1. Al4 Co1 Os3 (No. 229): PET-OMAD-S (machine-learned potential) atomic volume 13.0 Å3/atom
2. InBN2 (P-4m2): PET-OMAD-S (machine-learned potential) atomic volume 9.9 Å3/atom
3. Cu2 La1 Si2 (No. 139): DFT-PBE atomic volume 17.2 Å3/atom
4. antifluorite Na2Te, -3% [001] uniaxial strain: DFT (LDA) atomic volume 30.0 Å3/atom; vs expt.: unstrained Na2Te (Fm-3m): volume = 32.60 Å³/atom (diffraction)
5. CaF2 (Fm-3m): DFT-PBE atomic volume 14.0 Å3/atom; vs expt.: volume = 13.59 Å³/atom (diffraction)
6. tetragonal CaC2, pressure: 15 GPa: DFT (r2SCAN) atomic volume 13.4 Å3/atom; vs expt.: CaC2 (P-1) at ambient pressure: volume = 16.32 Å³/atom (diffraction)
7. C1 N2 Nb1 Ti2 (No. 107): DFT-PBEsol atomic volume 9.9 Å3/atom
8. zinc-blende CdTe (F-43m), +0.75% biaxial strain in the (111) plane: DFT (LDA) atomic volume 33.4 Å3/atom; vs expt.: unstrained CdTe (F-43m): volume = 34.01 Å³/atom (diffraction)
9. AlNbC2 (R-3m): DFT (r2SCAN) atomic volume 10.5 Å3/atom
10. Ti2VCN2 (I4mm): PET-OMat-S (machine-learned potential) atomic volume 9.5 Å3/atom
11. zinc-blende BP, -1.5% equibiaxial strain in (111): PBE+D3(BJ) atomic volume 11.4 Å3/atom; vs expt.: unstrained BP (F-43m): volume = 11.68 Å³/atom (diffraction)
12. vacancy-ordered double perovskite Rb2SnCl6, pressure: 1.5 GPa: DFT (r2SCAN) atomic volume 26.9 Å3/atom; vs expt.: Rb2SnCl6 (Fm-3m) at ambient pressure: volume = 28.94 Å³/atom (diffraction)
13. ScAlGaN3 (P3m1): PET-MAD-S 1.6 (machine-learned potential) atomic volume 9.6 Å3/atom
14. δ′-NbN (P63/mmc), +1% biaxial strain in the (0001) plane: DFT-PBEsol atomic volume 10.6 Å3/atom; vs expt.: unstrained NbN (P63/mmc): volume = 10.55 Å³/atom (diffraction)
15. Ir2 Ta1 Ti1 (No. 123): DFT-PBEsol atomic volume 15.1 Å3/atom
16. Ag1 Cu1 S1 (No. 63): DFT (r2SCAN) atomic volume 18.3 Å3/atom; vs expt.: volume = 18.00 Å³/atom (diffraction)
17. AlB2-type NbB2 (P6/mmm): WC atomic volume 9.1 Å3/atom
18. B2 YZn (No. 221), -2% equibiaxial strain in (001): DFT (r2SCAN) atomic volume 22.2 Å3/atom; vs expt.: unstrained YZn (Pm-3m): volume = 22.90 Å³/atom (diffraction)
19. half-Heusler MgNiSb: PET-OMAD-S (machine-learned potential) atomic volume 18.1 Å3/atom
20. rock-salt ScAs, +2.4% equibiaxial strain in (001): MACE-MPA-0 (machine-learned potential) atomic volume 21.5 Å3/atom; vs expt.: unstrained ScAs (Fm-3m): volume = 20.39 Å³/atom (diffraction)
21. Y2C (R-3m), -3% uniaxial strain along [0001]: DFT-PBEsol atomic volume 21.8 Å3/atom; vs expt.: unstrained Y2C (R-3m): volume = 22.71 Å³/atom (diffraction)
22. As1 B2 Sb1 (No. 160), +1.5% [0001] uniaxial strain: DFT-PBEsol atomic volume 15.9 Å3/atom
23. zinc-blende Si0.5Ge0.5 (No. 216): DFT-PBEsol atomic volume 21.2 Å3/atom
24. C3 Hf4 N1 (No. 221): DFT-PBEsol atomic volume 12.0 Å3/atom